Volume, by material and method

Tl2Te3 (Cc)
- calculated, DFT (r2SCAN): 36.59 Å³/atom
- calculated, DFT-PBEsol: 33.37 Å³/atom
- calculated, DFT-PBE: 37.2 Å³/atom
- calculated, DFT (LDA): 31.92 Å³/atom
- calculated, PBE0: 37.22 Å³/atom
- calculated, r2SCAN-L: 37.05 Å³/atom
- calculated, hybrid DFT (HSE06): 36.52 Å³/atom
- calculated, vdW-DF2: 42.06 Å³/atom
- lab: 32.91 Å³/atom (diffraction)

K2Ce(NO3)6 (P21/c)
- calculated, DFT (r2SCAN): 13.05 Å³/atom
- lab: 12.98 Å³/atom (293 K, diffraction)

KBi(SO4)Cl2 (P212121)
- calculated, DFT (r2SCAN): 19.91 Å³/atom
- lab: 19.92 Å³/atom (293 K, diffraction)

Ca6Ag16N (Im-3m)
- calculated, DFT (r2SCAN): 20.35 Å³/atom
- lab: 20.36 Å³/atom (diffraction)

C6H12N2S2 (P21/c)
- calculated, r2SCAN+rVV10: 8.88 Å³/atom
- lab: 9.41 Å³/atom (293 K, diffraction)

LiGaSiO4 (R3)
- calculated, DFT (r2SCAN): 11.62 Å³/atom
- lab: 11.64 Å³/atom (diffraction)

C8H11BO4 (P-1)
- calculated, r2SCAN+rVV10: 8.58 Å³/atom
- lab: 9.09 Å³/atom (105 K, diffraction)

Nd5Co21B4 (P6/mmm)
- calculated, DFT-PBE: 13.11 Å³/atom
- calculated, DFT (r2SCAN): 13.05 Å³/atom
- lab: 13.25 Å³/atom (diffraction)

Li2CO3 (C2/c)
- calculated, PET-OMat-S (machine-learned potential): 9.06 Å³/atom
- calculated, DFT-PBE: 9.042 Å³/atom
- lab: 9.88 Å³/atom (diffraction)

TbMn6Sn6 (P6/mmm)
- calculated, DFT (r2SCAN): 19.69 Å³/atom
- calculated, DFT-PBE: 17.82 Å³/atom
- lab: 18.38 Å³/atom (diffraction)

A15 V3Ir (Pm-3n)
- calculated, AM05: 13.17 Å³/atom
- calculated, DFT-PBEsol: 13.22 Å³/atom
- calculated, hybrid DFT (HSE06): 13.25 Å³/atom
- calculated, rev-vdW-DF2: 13.44 Å³/atom
- calculated, PBE0: 13.23 Å³/atom
- calculated, DFT-PBE: 13.67 Å³/atom
- calculated, DFT (LDA): 12.91 Å³/atom
- calculated, DFT (r2SCAN): 13.45 Å³/atom
- lab: 13.70 Å³/atom (diffraction)

CaMg2Cl6·12H2O (R-3)
- calculated, r2SCAN+rVV10: 10.96 Å³/atom
- lab: 11.41 Å³/atom (diffraction)
- lab: 11.38 Å³/atom (diffraction)

beta-LiZnPO4·H2O
- calculated, DFT (r2SCAN): 10.3 Å³/atom
- lab: 10.40 Å³/atom (293 K, diffraction)

K2GeAs2 (Ibam)
- calculated, hybrid DFT (HSE06): 31.2 Å³/atom
- calculated, PET-MAD-S 1.6 (machine-learned potential): 30.99 Å³/atom
- calculated, HSE06+D3: 28.78 Å³/atom
- calculated, r2SCAN+rVV10: 30.18 Å³/atom
- calculated, DFT-PBEsol: 30.25 Å³/atom
- calculated, DFT-PBE: 31.93 Å³/atom
- calculated, PET-OMAD-S (machine-learned potential): 30.27 Å³/atom
- calculated, DFT (r2SCAN): 30.88 Å³/atom
- lab: 30.58 Å³/atom (diffraction)

UN2 (Fm-3m)
- calculated, r2SCAN+rVV10: 12.07 Å³/atom
- calculated, DFT (r2SCAN): 12.15 Å³/atom
- calculated, DFT-PBEsol: 11.89 Å³/atom
- calculated, DFT-PBE: 12.25 Å³/atom
- calculated, TM: 12.01 Å³/atom
- calculated, hybrid DFT (HSE06): 11.82 Å³/atom
- calculated, LDA+SOC: 11.65 Å³/atom
- calculated, PET-OMat-S (machine-learned potential): 12.21 Å³/atom
- lab: 12.48 Å³/atom (diffraction)

Li2UMo2O10 (P-1)
- calculated, DFT (r2SCAN): 15.2 Å³/atom
- lab: 15.17 Å³/atom (diffraction)